{"compound": "MnSnF6", "space_group": "Fm-3m, No. 225", "method": "DFT (r2SCAN)", "remark": "not the ground state; doubtful: two programs disagree under PBEsol", "lowest optical phonon frequency at Γ (imaginary shown as negative) [cm^-1]": -43.33}
{"compound": "R-Nb2O5", "space_group": "C2/m", "system": "-3% uniaxial strain along [001]", "experiment": "unstrained Nb2O5 (orthorhombic, Pbam): band gap 3.5 eV", "method": "SG4", "computed Eg^dir [eV]": 2.701}
{"compound": "KRbAg2O4", "space_group": "Amm2, No. 38", "method": "r2SCAN+D4", "electron effective mass m* [mₑ]": 1.24}
{"compound": "NiSnTe2", "space_group": "R-3m, No. 166", "method": "WC", "computed bandgap [eV]": 0.00}
{"compound": "Sb2O3", "space_group": "P2_1/c, No. 14", "system": "-3.6% biaxial strain in the (010) plane, other dimensions held", "experiment": "unstrained Sb2O3 (Pccn): highest zone-centre phonon 683 cm⁻¹ (by Raman scattering)", "method": "PET-OMat-S+D3(BJ) (machine-learned potential)", "remark": "without LO-TO splitting", "highest Γ-point phonon frequency [cm^-1]": 610}
{"compound": "BeO", "space_group": "F-43m", "system": "+2% biaxial strain in the (110) plane, other dimensions held", "experiment": "unstrained BeO (wurtzite, P63mc): band gap 10.6 eV", "method": "hybrid DFT (HSE06)", "computed bandgap [eV]": 8.51}
{"compound": "Zr2VC3", "space_group": "P4/mmm", "method": "DFT (PBEsol)", "electronic density of states near the Fermi level (within about 0.4 eV) [states/eV per atom]": 0.385, "isotropic shear modulus μ (Hill approximation) [GPa]": 174.0, "VRH Young's modulus [GPa]": 423.3, "single-crystal elastic constant C11 [GPa]": 468.2, "single-crystal elastic constant C12 [GPa]": 161.0, "single-crystal elastic constant C13 [GPa]": 109.2}
{"compound": "PtPd2", "space_group": "P-3m1, No. 164", "system": "+1% biaxial strain in the (0001) plane", "method": "DFT (PBEsol)", "remark": "without LO-TO splitting", "highest Γ-point phonon frequency [cm^-1]": 209}